Computed values

BN (P-6m2) | LDA | mean atomic volume 8.5 A^3/atom [expt.: BN (F-43m): volume 5.91 Å³/atom (diffraction)]